C52H32N6 (P-1): theory against experiment

Volume
- calculated, HSE06+D3: 10.32 Å³/atom
- calculated, rVV10: 10.11 Å³/atom
- calculated, SevenNet-0+D3(BJ) (machine-learned potential): 10.09 Å³/atom
- lab: 10.63 Å³/atom (295 K, diffraction)